Computed values

orthorhombic TeO2 (Fdd2) (P = 10 GPa) was studied in DFT (r2SCAN), where its calculated min. direct gap equals 4.246 eV. Experimentally, TeO2 (alpha-TeO2 (paratellurite), P41212) at ambient pressure has a smallest direct gap of 3.79 eV (powder, diffuse reflectance spectroscopy).

Within DFT-PBEsol, orthorhombic AgNa2Cl3 (Immm) is found to have a mean atomic volume of 21.3 Å^3/atom.

orthorhombic SnSi3 (Pmmn) was studied in DFT (LDA), where its mean atomic volume equals 22.8 Å^3/atom.

Within RPA@r2SCAN, tetragonal Ni4Nb (I4/m) is found to have a formation enthalpy of -0.16 eV per atom.

Within hybrid DFT (HSE06), monoclinic In2O3 (C2/m) is found to have a calculated band gap E_g of 2.10 eV. As measured, In2O3 (cubic, Ia-3) has a band gap of 2.8 eV (direct).

IrRhPt10 (C2/m) (+1.5% biaxial strain in the (001) plane) was studied in hybrid DFT (HSE06), where its calculated band gap E_g equals 0.00 eV.

Within DFT (LDA), rhombohedral CoLuH6 (R-3m) is found to have a formation enthalpy of -0.50 eV per atom.

cubic Si4GeC3 (P-43m) was studied in DFT (r2SCAN), where its density of states within about 0.4 eV of the Fermi energy equals 0.144 states/eV per atom and its energy of mixing ΔE_mix (reference states: SiC and SiGe, both in space group F-43m) equals 424.7 meV atom⁻¹.

Within DFT-PBEsol, trigonal Tb2O2S (P-3m1) is found to have a mean atomic volume of 16.1 Å^3/atom.

hexagonal ZnS (P63mc) (+2% (0001) biaxial strain) was studied in SevenNet-0 (machine-learned potential), where its strain energy per atom equals 6.938 meV atom⁻¹ and its average of the two in-plane principal stresses (tension taken as positive) equals 2.673 GPa.

Al2B (P-3m1) was studied in DFT-PBEsol, where its ab-plane electron-phonon resistivity at 300 K equals 4.436 micro-ohm cm, its 300 K lattice-scattering resistivity along c equals 7.261 micro-ohm cm, its electron-phonon coupling strength λ equals 0.473 and its electron mean free path at 300 K equals 15.54 nm.

Within DFT (r2SCAN), LuHfNbO6 (P-31c) is found to have a density of 7.833 g/cm3, a mean nearest-neighbour distance of 2.032 Å, an a-axis lattice constant of 5.318 Å, a lattice parameter c of 9.388 Å and a Lu-site bond length averaged over the 6 nearest neighbours of 2.259 Å.